Calculations on PdAuSn$_8$ in C2 with GGA-PBE yield a lattice constant a of 6.591 Å, a lattice constant b of 11.72 Å and a lattice constant c of 6.630 Å.

With GGA-PBE, we obtain for In$_2$Ga$_2$AlSb$_3$As$_2$ in Cm a density of 5.074 g/cm³, a mean distance to the nearest neighbour of 2.595 Å, a lattice constant a of 14.54 Å, a lattice constant b of 4.391 Å, a lattice constant c of 10.76 Å and a β of the conventional cell of 119.7 °.

With PET-MAD-S 1.6 (machine-learned potential), we obtain for rock-salt PbSe an energy of formation of -0.7 eV/atom. Measurements on PbSe (Fm-3m) find a formation enthalpy of -102.9 kJ/mol (298 K).

With HSE06@PBE, we obtain for the (110) surface of thortveitite-type Mg2As2O7 in C2/m (5.2 Å film) an ionization energy of 9.1 eV.

Calculations on the (11-20) surface of GeSi3C3Sn in P3m1 (6.8 Å film) with PBEsol+D3 yield a density of states within about 0.2 eV of the Fermi level of 0.185 states/eV per atom.

With r²SCAN, we obtain for a neutral vacancy on the Nb sublattice (site 3 of 4) in Ta$_3$Nb$_4$VN$_8$ in Cm (32-atom supercell) a mean outward shift of the defect site's first shell of neighbours of 0.098 Å and a largest shift of a host atom of 0.148 Å.

With Stillinger-Weber (force field), we obtain for ordered Cd$_{0.5}$Hg$_{0.5}$S in R3m a volume of 25 Å³/atom.

Calculations on a two-dimensional crystal of GaGeTe with GGA-PBEsol yield an electron affinity of 4.0 eV.

Calculations on a sheet of In2SeS in P3m1 (2 layers) with LDA yield an electron affinity of 4.9 eV.

Calculations on SbGaSe$_2$Te in R3m with PBE+D3(BJ) yield a lattice constant a of 3.934 Å, a lattice constant c of 28.16 Å, a density of 6.296 g/cm³, a mean distance to the nearest neighbour of 2.760 Å and a mean spacing of the layers of 9.387 Å.

With MS2, we obtain for HfTi2N3 in P-3m1 a density of states within about 0.4 eV of the Fermi level of 0.360 states/eV per atom.

With GGA-PBE, we obtain for SnS$_2$ in Fd$\bar{3}$m (remark: doubtful: it includes the strain energy of another functional's geometry) an energy of formation of -0.4 eV/atom. In experiments on SnS2 (P-3m1), the formation enthalpy is -153 kJ/mol.

With GGA-PBE, we obtain for SnGeSi$_2$O$_8$ in Cmmm a lattice constant a of 6.206 Å, a lattice constant b of 6.372 Å and a lattice constant c of 5.791 Å.

With GGA-PBEsol, we obtain for B1 PbS a shear modulus (Hill average) of 31.70 GPa, a Young's modulus (Hill average) of 80.10 GPa, an elastic constant C11 of 136.6 GPa, an elastic constant C12 of 16.39 GPa, an elastic constant C44 of 20.04 GPa and a Poisson's ratio (Hill average) of 0.264. As measured, it has a shear modulus of 32.6 GPa (galena), a Young's modulus of 68.95 GPa (polycrystal, resonant ultrasound spectroscopy), a C11 of 124 GPa, a C12 of 29.8 GPa (galena, single crystal, 298 K), a C44 of 25 GPa (galena, single crystal, 298 K) and a Poisson's ratio of 0.27 (cubic, polycrystal, 293 K).

Calculations on a neutral In vacancy in In2GaAl3As6 in C2/m (36-atom cell, from the pure elements) with PBE+D4 (remark: doubtful: it includes the strain energy of another functional's geometry) yield a defect formation energy of 1.4 eV.

With PW91, we obtain for K$_2$ZnS$_2$O$_6$ in R$\bar{3}$m a mean electron mass of 0.54 m_e.